Computed values

With r2SCAN, we obtain for fcc calcium (space group Fm-3m, No. 225) a mean density of states in a window of roughly ±0.2 eV centred on EF of 1.176 states/eV per atom, a ⟨vF⟩ of 4.596 10⁵ m/s, an orientationally averaged unscreened plasma frequency of 4.624 eV and a direction-averaged ρλ of 12.81 10⁻¹⁶ Ω m².

Calculations on Ni2CuSi (space group Fm-3m, No. 225) (in the LiNi2Si lattice) with LDA (VWN) yield a mean density of states in a window of roughly ±0.2 eV centred on EF of 0.490 states/eV per atom, a ⟨vF⟩ of 6.305 10⁵ m/s and a max. atomic spin moment ms of 0.000 μ_B.

Calculations on AgRu (space group R-3m, No. 166) with r2SCAN yield a mean density of states in a window of roughly ±0.2 eV centred on EF of 1.300 states/eV per atom, a ⟨vF⟩ of 3.748 10⁵ m/s, an orientationally averaged unscreened plasma frequency of 7.295 eV, an unscreened plasma energy in the basal plane of 7.892 eV, an ωp ∥ c of 5.923 eV and a direction-averaged ρλ of 5.149 10⁻¹⁶ Ω m².

Calculations on TaWCSi (space group Pmm2, No. 25) with PBEsol yield a mean density of states in a window of roughly ±0.2 eV centred on EF of 0.410 states/eV per atom, a ⟨vF⟩ of 4.132 10⁵ m/s, a polycrystalline shear modulus in the Voigt-Reuss-Hill approximation of 97.43 GPa, an E_Hill of 258.2 GPa, an orientationally averaged unscreened plasma frequency of 4.268 eV and a direction-averaged ρλ of 14.65 10⁻¹⁶ Ω m².

Calculations on Li (space group Fm-3m) (+3.6% biaxial strain in the (110) plane, other dimensions held) with LDA yield a mean density of states in a window of roughly ±0.2 eV centred on EF of 0.510 states/eV per atom, a ⟨vF⟩ of 7.900 10⁵ m/s, an orientationally averaged unscreened plasma frequency of 6.435 eV, a direction-averaged ρλ of 9.951 10⁻¹⁶ Ω m², an E(ε) − E(0) of 4.787 meV per atom and an average of the two in-plane principal stresses (tension taken as positive) of 1.139 GPa. When unstrained Li (Im-3m) is measured, the plasma energy is 6.4 eV (by fitting optical data).

With LDA, we obtain for B20 AlPt (2.5 GPa) a mean density of states in a window of roughly ±0.2 eV centred on EF of 0.203 states/eV per atom.

Calculations on rhodium dioxide (space group P4_2/mnm, No. 136) (in the IrO2 lattice) with PBEsol yield a mean density of states in a window of roughly ±0.2 eV centred on EF of 0.620 states/eV per atom, an orientationally averaged unscreened plasma frequency of 3.651 eV, an unscreened plasma energy in the basal plane of 3.783 eV, an ωp ∥ c of 3.372 eV, a direction-averaged ρλ of 11.23 10⁻¹⁶ Ω m² and a bulk resistivity × MFP, basal plane of 10.97 10⁻¹⁶ Ω m².

Calculations on Al3Ag (space group Pm-3m, No. 221) with WC yield a mean density of states in a window of roughly ±0.2 eV centred on EF of 0.342 states/eV per atom and a ⟨vF⟩ of 12.94 10⁵ m/s.

Calculations on Nb2HfN3 (space group I4/mmm, No. 139) with PBE yield a mean density of states in a window of roughly ±0.2 eV centred on EF of 0.406 states/eV per atom.

Calculations on CsCl-type AgSc (10 GPa) with r2SCAN yield a mean density of states in a window of roughly ±0.2 eV centred on EF of 0.672 states/eV per atom, a ⟨vF⟩ of 5.393 10⁵ m/s, an orientationally averaged unscreened plasma frequency of 5.631 eV and a direction-averaged ρλ of 9.352 10⁻¹⁶ Ω m².

With revPBE, we obtain for purple plague (space group Fm-3m, No. 225) (in the AuIn2 lattice) a mean density of states in a window of roughly ±0.2 eV centred on EF of 0.430 states/eV per atom and a ⟨vF⟩ of 9.568 10⁵ m/s.

Calculations on CaRh2Ge2 (space group I4/mmm) (on the lattice of CaRh2Si2) with WC yield a mean density of states in a window of roughly ±0.2 eV centred on EF of 0.312 states/eV per atom.

With PBEsol, we obtain for NbRuNiSi2 (space group I-4m2) (on the lattice of ZrRuNiSi2) a mean density of states in a window of roughly ±0.2 eV centred on EF of 0.574 states/eV per atom.

With r2SCAN, we obtain for TaWMoC2 (space group R3m) a mean density of states in a window of roughly ±0.2 eV centred on EF of 0.481 states/eV per atom, an orientationally averaged unscreened plasma frequency of 4.677 eV, an unscreened plasma energy in the basal plane of 4.854 eV, an ωp ∥ c of 4.301 eV, a direction-averaged ρλ of 11.02 10⁻¹⁶ Ω m² and a bulk resistivity × MFP, basal plane of 10.31 10⁻¹⁶ Ω m².

Calculations on TiWC2 (space group P-4m2, No. 115) (in the WSiC2 lattice) with PBEsol yield a mean density of states in a window of roughly ±0.2 eV centred on EF of 0.413 states/eV per atom, a ⟨vF⟩ of 5.252 10⁵ m/s, an orientationally averaged unscreened plasma frequency of 5.250 eV, an unscreened plasma energy in the basal plane of 5.774 eV, an ωp ∥ c of 4.000 eV and a direction-averaged ρλ of 10.04 10⁻¹⁶ Ω m².

Calculations on SrSnP (space group P4/nmm) with RPBE yield a mean density of states in a window of roughly ±0.2 eV centred on EF of 0.268 states/eV per atom.

With r2SCAN, we obtain for rock salt lanthanum monosulfide (space group Fm-3m, No. 225) a mean density of states in a window of roughly ±0.2 eV centred on EF of 0.560 states/eV per atom, a ⟨vF⟩ of 7.147 10⁵ m/s, an orientationally averaged unscreened plasma frequency of 5.830 eV and a direction-averaged ρλ of 11.25 10⁻¹⁶ Ω m².

Calculations on α-zirconium (3 GPa) with r2SCAN yield a mean density of states in a window of roughly ±0.2 eV centred on EF of 0.825 states/eV per atom and a ⟨vF⟩ of 3.847 10⁵ m/s.

Calculations on In2NAs (space group P-4m2) with r2SCAN (remark: doubtful) yield a mean density of states in a window of roughly ±0.2 eV centred on EF of 0.087 states/eV per atom.

Calculations on TaBeSi (space group P6_3/mmc, No. 194) with LDA yield a mean density of states in a window of roughly ±0.2 eV centred on EF of 0.312 states/eV per atom, a polycrystalline shear modulus in the Voigt-Reuss-Hill approximation of 130.1 GPa, an E_Hill of 320.7 GPa, an elastic modulus C11 of 372.5 GPa, an elastic modulus C12 of 120.7 GPa and an elastic modulus C13 of 120.3 GPa.

Calculations on Ti (space group Fm-3m) (at 12 GPa) with LDA yield a mean density of states in a window of roughly ±0.2 eV centred on EF of 1.484 states/eV per atom, a ⟨vF⟩ of 4.030 10⁵ m/s, an orientationally averaged unscreened plasma frequency of 6.750 eV and a direction-averaged ρλ of 4.699 10⁻¹⁶ Ω m². When Ti (P63/mmc) at ambient pressure is measured, the plasma energy is 2.52 eV (Drude fit by eye to infrared optical constants).

Calculations on W2RhAl5 (space group P4/mmm) with PBEsol yield a mean density of states in a window of roughly ±0.2 eV centred on EF of 0.639 states/eV per atom, a polycrystalline shear modulus in the Voigt-Reuss-Hill approximation of 75.98 GPa, an E_Hill of 198.8 GPa, an elastic modulus C11 of 243.6 GPa, an elastic modulus C12 of 167.8 GPa and an elastic modulus C13 of 115.1 GPa.

With LDA, we obtain for MoTaC2 (space group P-6m2, No. 187) a mean density of states in a window of roughly ±0.2 eV centred on EF of 0.488 states/eV per atom and a ⟨vF⟩ of 3.785 10⁵ m/s.

Calculations on B2 NiGa (space group Pm-3m) with r2SCAN yield a mean density of states in a window of roughly ±0.2 eV centred on EF of 0.410 states/eV per atom, a ⟨vF⟩ of 7.599 10⁵ m/s, a polycrystalline shear modulus in the Voigt-Reuss-Hill approximation of 49.48 GPa, an E_Hill of 135.8 GPa, an elastic modulus C11 of 199.1 GPa and an elastic modulus C12 of 165.3 GPa.